DFT-r2SCAN gives Ni9BaP5 (space group P63/mmc, no. 194) a net magnetic moment of 0.00 μB per atom.

DFT-r2SCAN gives ZrSn2O6 (space group P42/mnm) a mean linear thermal expansion at 300 K in the full quasi-harmonic approximation by r2SCAN of 3.1 10⁻⁶/K, a share of the positive part of the expansion at 300 K that modes with a negative Grüneisen parameter cancel, by r2SCAN of 22 % and a ratio of the lattice thermal conductivity to the linear expansion at 300 K in r2SCAN of 8.21 MW/m.

DFT-r2SCAN gives BiBa3N4 (space group Immm, no. 71) a largest atomic moment of 0.21 μB, a magnetisation of 0.00 T, a size of the spin polarisation at Fermi level of 0.00 % and a lead of parallel spins over the best other order of -43 meV per magnetic atom.

DFT-r2SCAN gives aluminum nitride (space group P6122, no. 178) a volume of 16.1 Å³ per atom. As measured, AlN (P63mc) has a volume of 10.43 Å³/atom (diffraction).

DFT-r2SCAN predicts that Ra3AcB3O9 (space group R-3, no. 148) has a shear modulus of 28 GPa and a Young's modulus of 72 GPa.

r2SCAN+rVV10 gives thallium(I) oxide (space group R-3m, no. 166) a bulk modulus of 29 GPa.

DFT-PBEsol gives Fe6Be3Ga2Si5 (space group P4/mmm) a formation energy of -0.37 eV per atom.

r2SCAN+rVV10 predicts that RuFe3S8 (space group R-3, no. 148) (temperature: 300) has a lattice thermal conductivity along c at 300 K by the Boltzmann equation in r2SCAN of 32.97 W/(m K).

DFT-PBEsol gives Tl6ZnCs6Ge6 (space group R-3, no. 148) a volume of 37.8 Å³ per atom.

DFT-r2SCAN predicts that cubic barium titanate has a density of 6.08 g/cm³, an energy above competing phases of 9 meV/atom and a cohesive energy of 6.43 eV/atom. Measurements on BaTiO3 (Pm-3m) find a density of 6.02 g/cm³ (cubic).

DFT-r2SCAN gives Ti3AlN2 MAX phase a shear modulus of 137 GPa and a Young's modulus of 332 GPa.

HSEsol gives Cu2ZnTiS4 (space group I-42m) a calculated band gap of 1.63 eV.

DFT-r2SCAN predicts that GaAlN2 (space group Pmc21) has a calculated band gap of 3.56 eV.

DFT-r2SCAN predicts that RuSiSe (space group Pmn21, no. 31) has an electronic permittivity by r2SCAN of 17.72.

HSE06+D3 predicts that ordered Hg0.5Zn0.5Se (space group Pna21, no. 33) has a calculated band gap of 1.13 eV.

DFT-r2SCAN gives an Ir2MgSc2Sb2(10-17) slab (space group R-3m, no. 166) a work function of 3.48 eV.